## MgZn2O3 (P3m1), +4.5% biaxial strain in the (0001) plane, other dimensions held
HSE06 results
calculated minimum vertical band gap: 2.746 eV
experiment: MgZn2O3 (alloy, P63mc): band gap = 3.99 eV (film, optical transmission)

## Zr3Ni (P4/mmm)
PBEsol results
minimum optical phonon frequency ω_min at the Γ point (imaginary modes negative): 106.8 1/cm
ρ_ab (phonon-limited, 300 K): 40.92 micro-ohm cm
c-axis ρ_e-ph at 300 K: 46.51 micro-ohm cm
λ: 0.762
300 K electron mean free path: 3.319 nm

## La2FeAlO6 (I4/m), +3% biaxial strain in the (001) plane
r2SCAN results
remark: not the ground state
minimum optical phonon frequency ω_min at the Γ point (imaginary modes negative): -104.7 1/cm

## TiO2 (Pna2_1), +2% uniaxial strain along [010]
PBEsol results
remark: without LO-TO splitting
highest phonon wavenumber at q = 0 (without LO–TO splitting): 994 1/cm
experiment: unstrained TiO2 (rutile, P42/mnm): highest zone-centre phonon = 826 cm⁻¹ (single crystal, B2g mode)

## Ag2Ga2TeS3 (C2)
PBEsol results
aggregate compressional wave velocity V_P: 4.117 km s⁻¹
S-wave velocity of the polycrystalline material: 1.913 km s⁻¹
Debye temperature Θ_D from the average sound velocity: 225.8 K

## Tl2Ga2S3Se (Cm)
r2SCAN+rVV10 results
V/N: 25.8 Å³/atom

## Li2TlPO4 (I-42m)
PBEsol results
remark: doubtful
direction-averaged hole mass m_h (harmonic mean): 0.888 mₑ

## Al4PNSb2 (Amm2)
r2SCAN results
V/N: 21.1 Å³/atom

## Ba4Cu2AsP (P2/m)
PET-MAD-S 1.6 (machine-learned potential) results
remark: without LO-TO splitting
highest phonon wavenumber at q = 0 (without LO–TO splitting): 199 1/cm

## Zr2CN (R-3m)
LDA results
V/N: 12.1 Å³/atom

## Ta3Hg (Pm-3n)
PBEsol results
V/N: 17.9 Å³/atom

## PbCd3TeSSe2 (Cm)
PBEsol results
minimum optical phonon frequency ω_min at the Γ point (imaginary modes negative): 39.23 1/cm
⟨ε_∞⟩: 8.636
directionally averaged long-wavelength refractive index: 2.939

## Hf2VNbN4 (P3m1)
r2SCAN+rVV10 results
E_form: -1.58 eV atom⁻¹

## BaSrNb2O6 (Fm-3m), at 5 GPa
r2SCAN+rVV10 results
mean density of states in a window of roughly ±0.2 eV centred on E_F: 0.232 states/eV per atom

## ZnAl2SeS3 (Cm)
r2SCAN results
⟨ε_∞⟩: 5.008
directionally averaged long-wavelength refractive index: 2.238

## Cs2NaTaTe4 (I-42m)
TM results
E_form: -0.76 eV atom⁻¹